1. Ca2RhSi [Amm2]: DFT-r2SCAN volume 24.1 Å^3/atom
2. MnNb2N3 [P6_3/mcm]: DFT-r2SCAN volume 10.5 Å^3/atom
3. BaW2O7 [P2_1/c]: DFT-r2SCAN volume 13.5 Å^3/atom
4. NaWN2 [P6_3/mmc]: DFT-r2SCAN volume 11.1 Å^3/atom
5. Cr6Pt [R-3]: DFT-r2SCAN volume 13.8 Å^3/atom
6. A15 tantalum metal: DFT-r2SCAN volume 18.5 Å^3/atom; vs expt.: Ta (P-421m): volume 18.41 Å³/atom (diffraction)
7. RuVO5 [Pmm2]: r2SCAN+rVV10 volume 12.1 Å^3/atom
8. SrInAlO4 [Pna2_1]: DFT-r2SCAN volume 14.9 Å^3/atom
9. Fe4C [P312]: DFT-r2SCAN volume 10.6 Å^3/atom
10. Mo4C [P2_1/c]: DFT-r2SCAN volume 13.9 Å^3/atom
11. K24Al2Si2Sb6P6Te [P-3]: DFT-r2SCAN volume 36.3 Å^3/atom
12. InTaN [Ima2]: DFT-r2SCAN volume 15.8 Å^3/atom
13. NiSnSb2S6 [P2_1/c]: r2SCAN+rVV10 volume 21.7 Å^3/atom
14. CaYNiF7 [P21]: r2SCAN+U volume 12.4 Å^3/atom
15. ZnInGeN3 [Cc]: DFT-r2SCAN volume 12.7 Å^3/atom
16. YbScAlSi2 [P4_2/mnm]: DFT-r2SCAN volume 18.6 Å^3/atom
17. scandium sesquisulfide [P2_1/m]: r2SCAN+rVV10 volume 21.5 Å^3/atom
18. Sr2CoRh [P2/m]: DFT-r2SCAN volume 31.0 Å^3/atom
19. BiSc3Te6 [C2/m]: r2SCAN+rVV10 volume 31.4 Å^3/atom
20. MoGe3P5 [P-3]: r2SCAN+rVV10 volume 19.9 Å^3/atom
21. Ca3RuO5 [Pmma]: DFT-r2SCAN volume 12.7 Å^3/atom
22. ordered Hg0.5Cd0.5S [I-42d]: r2SCAN+rVV10 volume 25.3 Å^3/atom
23. bismuth(III) phosphate [Pnma]: DFT-r2SCAN volume 13.0 Å^3/atom; vs expt.: BiPO4 (P21/m): volume 13.44 Å³/atom (diffraction)
24. SnTeO4 [C2/c]: r2SCAN+rVV10 volume 12.2 Å^3/atom